Simulation summary

Compound  Space group  Case  Theory  Remark  Result  observed
Ga$_6$N$_5$P  Cm  +3% biaxial strain in the (001) plane, other dimensions held  PET-MAD-S 1.6 (machine-learned potential)  -  strain-induced change in total energy 24.53 meV per atom; average in-plane stress (σ$_{xx}$ + σ$_{yy}$)/2 (tensile > 0) 9.783 GPa  -
SiGe  Ama2  +2% uniaxial strain along [010], other dimensions held  DFT (PBEsol)  without LO-TO splitting  maximum zone-center phonon frequency (no LO-TO splitting) 457 cm-1  Si0.5Ge0.5 (diamond-type random alloy, Fd-3m): highest zone-centre phonon 490 cm⁻¹ (film, 300 K, Raman scattering)
TlInClBr  P4mm  -1% uniaxial strain along [001]  PBE0  -  calculated E$_g$ 2.96 eV  -
Pd$_2$NiB$_3$  Cmcm  +2% uniaxial strain along [010]  CHGNet 0.3.0 (machine-learned potential)  -  strain-induced change in total energy 0.912 meV per atom; longitudinal stress in uniaxial tension (+) or compression (−) 1.491 GPa  -
Ba2LaNbS6  C2/m  +1.6% biaxial strain in the (001) plane, other dimensions held  WC  -  average electron effective mass 0.45 mₑ  -
ScAlN$_2$  P4/mmm  -  AM05  -  lowest optical phonon frequency at Γ (imaginary shown as negative) 227.9 cm-1  -
InGaO$_3$  Cm  -  HSE06@PBE  -  calculated smallest valence-to-conduction band gap at the same k-point 2.639 eV  InGaO3 (β-Ga2O3 type, C2/m): band gap 3.3 eV (approximate)
HfZrO$_4$ (HZO)  Cmmm  -  DFT (PBEsol)  -  calculated smallest valence-to-conduction band gap at the same k-point 3.647 eV  -